Simulation summary

Within r²SCAN, the (015) surface of NbPd2 (space group Immm) is found to have a surface energy of 2.23 J/m2.
Within r²SCAN, the (01-12) facet of strontium zinc oxide (SrZnO₂) (space group P3₁21) is found to have an ionization potential of 4.90 eV.
Within r²SCAN, CoPtTi (space group I4mm) is found to have a K0 of 188 GPa.
Within HSE06+D3, CdC2Se2O6F6 (space group R-3) is found to have a volume of 15.7 Å³ per atom.
CeRh₃ (space group Pm-3m) was studied in r²SCAN, where its density equals 11.37 g cm⁻³, its formation energy with respect to competing phases equals -66 meV atom⁻¹, its atomisation energy per atom equals 5.73 eV per atom and its DOS at EF equals 0.78 per eV per atom.
Within r²SCAN, polonium dioxide (PoO₂) (space group Fm-3m) is found to have a volume of 13.5 Å³ per atom. In experiments on it, the volume is 15.33 Å³/atom (diffraction).
TbBi2O4Br (space group P4/mmm) was studied in r2SCAN+D4, where its volume equals 17.3 Å³ per atom. In the lab, it shows a volume of 17.27 Å³/atom (diffraction).
Within TASK, GeO₄Ti (space group Cmmm) is found to have a calculated smallest vertical gap minus fundamental gap at the TASK level of 0.00 eV.
Mg₄O₁₆SnTi₅ (space group Cm) was studied in r2SCANh, where its E_f equals -3.04 eV per atom.
Ag₅La₆Pt (space group Cmmm) was studied in r²SCAN, where its K0 equals 59 GPa.
MoNb₅ (space group C2/m) was studied in r²SCAN, where its E_f equals -0.04 eV per atom.
A v_Zn× center in ordered Mg₀.₇₅Zn₀.₂₅S (space group P-43m) (Zn-rich) was studied in r²SCAN, where its E_f equals 5.32 eV.
Interstitial S in Ni3Si2 (space group Cmcm) was studied in r²SCAN, where its relaxation volume of one S interstitial equals 16.6 Å^3 and its net spin moment change of the simulation cell after inserting one sulfur atom equals 0.00 μ_B.
disodium tellurite (Na₂TeO₃) (space group P2₁/c) was studied in HSE, where its net spin moment equals 0.00 μB per atom.
Within r2SCAN+rVV10, Be₈Cd₃₁NbTe₄₀ (space group P1) is found to have a K0 of 45 GPa.
orthorhombic iron disilicide was studied in GGA-PBEsol, where its density equals 5.10 g cm⁻³ and its formation energy with respect to competing phases equals -90 meV atom⁻¹. Experimentally, it has a density of 4.9 g/cm³ (300 K).
Mg₃Se₆Si₂ (space group P-31c) was studied in r2SCAN+rVV10, where its volume equals 22.7 Å³ per atom.
Within r²SCAN, N₆Ta₃Zr(011) (space group Pmc2₁) is found to have a surface energy of 2.05 J/m2.
Within GGA-PBEsol, niobium germanium carbide MAX phase is found to have a G of 103 GPa and a Young's modulus E of 265 GPa.
Within r²SCAN, Al₅La (space group Cmcm) is found to have a vF (rms) of 5.70 10⁵ m/s, a plasma frequency ωp along a of 4.47 eV, a plasma frequency for light polarized along b of 3.11 eV and an intraband plasma frequency for c-axis polarisation of 4.97 eV.
Y2AlTe (space group Cmcm) was studied in r2SCAN+rVV10, where its density equals 5.11 g cm⁻³, its formation energy with respect to competing phases equals -18 meV atom⁻¹, its atomisation energy per atom equals 4.81 eV per atom and its DOS at EF equals 0.60 per eV per atom.
Sc₃Te(130) (space group Cmcm) was studied in r2SCAN+rVV10, where its electron work function equals 3.35 eV.
Within r²SCAN, HfNbO₄ (space group C2/m) is found to have an E_f of -3.23 eV per atom.
Within RPBE, Cu₅Pt₄(301) (space group I4/mmm) (slab: large) is found to have a DFT-RPBE adsorption energy E_ads of C of 2.034 eV, a *CH₃ adsorption energy ΔE from RPBE of 0.65 eV and a DFT-RPBE adsorption energy of atomic carbon minus that of CH₃ of 1.38 eV.